compound	symmetry	case	theory	remark	volume [Å³ per atom]	expt.
LiRhS2	R-3m	-	r2SCAN	-	15.8	-
δ-VN	-	at p = 4 GPa	LDA	-	8.2	VN (Fm-3m) at ambient pressure: volume = 8.77 Å³/atom (diffraction)
PdPt6Ni5	Immm	-	PET-OMat-S (machine-learned potential)	-	13.7	-
BiAsTe	Pnma	-	r2SCAN	-	31.6	-
Ti3Se5	C2/c	-	MACE-MPA-0 (machine-learned potential)	-	21.3	-
InSbSeTe2	R3m	at p = 6 GPa	PET-OMAD-S+D3(BJ) (machine-learned potential)	-	24.8	-
WMo2SnSe8	P3m1	-	vdW-DF2	-	24.9	-
Ba2MoWO6	Fm-3m	-	MACE-MPA-0 (machine-learned potential)	-	14.5	-
HfIrIn5	P4/mmm	-	HISS	-	21.4	-
PCl2	P-1	-	vdW-DF-C09	-	24.3	-
ordered Ge0.375Si0.625	Fmm2	-	PBEsol	-	20.9	-
Zr3B2	P4/mbm	-	OFR2	-	15.0	-
MgTaIr2	P4/mmm	-	PBEsol+SOC	-	15.5	-
Nb3Cr5	Cmmm	-	PBEsol	-	13.6	-
NaLiTa2S4	P-3m1	-	PBEsol	-	16.4	-
SnTe	I41md	-	LDA	-	31.2	SnTe (Fm-3m): volume = 31.11 Å³/atom (diffraction)
InSc2Al4N7	R3m	(0001) biaxial strain, ε = +2%	r2SCAN	-	12.6	-
Ti2NbSiGe5	C2	at p = 2 GPa	r2SCAN+rVV10	-	15.3	-
GdSn3	P4/mmm	[110] axis strained uniaxially by -0.5%	r2SCAN	-	26.0	unstrained GdSn3 (Pm-3m): volume = 25.46 Å³/atom (diffraction)
AuAg2Te2	C2/m	(010) biaxial strain, ε = -1.2%	PBEsol	-	22.9	-
Sn4Si3Ge	P3m1	-1.5% biaxial strain in the (0001) plane	r2SCAN	-	26.8	-
ScPd5Al4	P4/mmm	-	vdW-DF3-opt2	-	14.9	-
TiCu2	Cmcm	-	EAM (force field)	doubtful: it relaxed to a cell whose proportions differ from the given one's by over 8%	13.9	-
MgCeRu2P2	P-3m1	-	HSE06	-	15.9	-